First-principles data

In the lab, KMgF3 (Pm-3m) shows a C44 of 49.83 GPa. Calculations on perovskite KMgF3 in Pm-3m with AM05 yield an elastic constant C33 of 126 GPa, an elastic constant C44 of 44.2 GPa and an elastic constant C66 of 44.2 GPa.
Experiment gives CoPt3 (Pm-3m) a C44 of 102 GPa (L12 ordered (Cu3Au type), single crystal, 300 K, inelastic neutron scattering). Calculations on CoPt3 in Pm-3m, no. 221 with revPBE yield an elastic constant C33 of 305 GPa, an elastic constant C44 of 105 GPa and an elastic constant C66 of 105 GPa.
Experiment gives Cr (Im-3m) a C44 of 99 GPa (bcc, 298 K). With HSE06+D3, we obtain for Cr in Im-3m, no. 229 an elastic constant C33 of 285 GPa, an elastic constant C44 of 121 GPa and an elastic constant C66 of 121 GPa.
Calculations on CuSe3Br in Pmna, no. 53 with rVV10 yield an elastic constant C33 of 57.7 GPa, an elastic constant C44 of 13.8 GPa and an elastic constant C66 of 8.3 GPa.
In experiments on CeB6 (Pm-3m), the C44 is 81 GPa (experiment of Lüthi et al. 1984). With rev-vdW-DF2, we obtain for CeB6 in Pm-3m, no. 221 an elastic constant C33 of 489 GPa, an elastic constant C44 of 78.0 GPa and an elastic constant C66 of 78.0 GPa.
Calculations on half-Heusler GdPdBi with revPBE yield an elastic constant C33 of 112 GPa, an elastic constant C44 of 33.5 GPa and an elastic constant C66 of 33.5 GPa.
With GGA-PBEsol, we obtain for rock-salt SrSe in Fm-3m, no. 225 an elastic constant C33 of 106 GPa, an elastic constant C44 of 21.5 GPa and an elastic constant C66 of 21.5 GPa.
Experiment gives CdSe (P63mc) a C33 of 83.6 GPa (hexagonal), a C44 of 13.17 GPa (hexagonal) and a C66 of 14.3 GPa. Calculations on wurtzite CdSe in P63mc with vdW-DF-cx yield an elastic constant C33 of 79.2 GPa, an elastic constant C44 of 11.3 GPa and an elastic constant C66 of 12.3 GPa.
Measurements on CsMnBr3 (P63/mmc) find a C33 of 39.3 GPa (single crystal, 298 K, ultrasonic phase comparison) and a C44 of 2.9 GPa (single crystal, 298 K, ultrasonic phase comparison). Calculations on CsMnBr3 in P63/mmc, no. 194 with optB86b-vdW yield an elastic constant C33 of 42.9 GPa, an elastic constant C44 of 4.8 GPa and an elastic constant C66 of 10.7 GPa.
With OFR2, we obtain for Cr3C2 in Pnma, no. 62 an elastic constant C33 of 548 GPa, an elastic constant C44 of 232 GPa and an elastic constant C66 of 242 GPa.